Compound & Space group & Functional & Result & experiment \\
\hline
LaFeO3 & Pm-3m & GGA-PBEsol & volume 11.0 A^3/atom & LaFeO3 (Pnma): volume 12.11 Å³/atom (diffraction) \\
rock-salt NSc & - & HSE & calculated lowest direct bandgap 2.029 eV & smallest direct gap 2.1 eV (rock-salt) \\